According to LDA (VWN), LuLaO₃ [R-3c] (12 GPa) has a calculated smallest direct gap of 3.737 eV. In the lab, LuLaO3 (perovskite, Pnma) at ambient pressure shows an optical gap of 5.6 eV.

At the HSEsol level, α-quartz SiO₂ [P3₂21] (4 GPa) shows a calculated smallest direct gap of 8.170 eV. In experiments on SiO2 (P42/mnm) at ambient pressure, the optical gap is 8.75 eV (single crystal, 290 K, optical absorption threshold).

According to MS2, diamond cubic Si [Fd-3m] has a calculated smallest direct gap of 3.252 eV. Experimentally, it has a smallest direct gap of 3.4 eV (298 K, at Γ).

According to HSE06@PBE, InGa₂PAs₂ [I-4m2] has a calculated smallest direct gap of 1.123 eV.

According to r2SCAN0, ordered Ge₀.₈₇₅Si₀.₁₂₅ [P3m1] has a calculated smallest direct gap of 1.418 eV.

According to LDA (VWN), MgGeN₂ [P3m1] has a calculated smallest direct gap of 0.224 eV. As measured, MgGeN2 (Pna21) has a band gap of 4.28 eV (film, optical transmittance).

At the HSE06 level, Hf5S3Se7 [P3m1] shows a calculated smallest direct gap of 1.951 eV.

According to HSE06@PBE, ordered Ge₀.₅Si₀.₅C [P3m1] (using the SnSiC₂ cell parameters) has a calculated smallest direct gap of 3.701 eV.

According to PBE+D3(BJ), zinc-blende CdTe [F-43m] (+4.5% shear strain between [110] and [001]) has a calculated smallest direct gap of 0.629 eV. Measurements on unstrained CdTe (cubic, F-43m) find a band gap of 1.45 eV.

At the B3LYP level, Y2ScAlO6 [P-6m2] shows a calculated smallest direct gap of 5.141 eV.

At the GGA-PBE level, ordered W₀.₅Mo₀.₅O₃ [P2₁] (-3% uniaxial strain parallel to [010]) shows a calculated smallest direct gap of 1.383 eV.

At the GW (G0W0 from PBE) level, ZrO2 [P42/nmc] (-1.2% biaxial strain in the (001) plane) shows a calculated smallest direct gap of 5.773 eV. In the lab, ZrO2 (tetragonal, P42/nmc) shows a smallest direct gap of 5.87 eV (film, nanostructure, 5 nm layers in Al2O3 nanolaminate, Al2O3 absorption subtracted, optical transmission and reflection).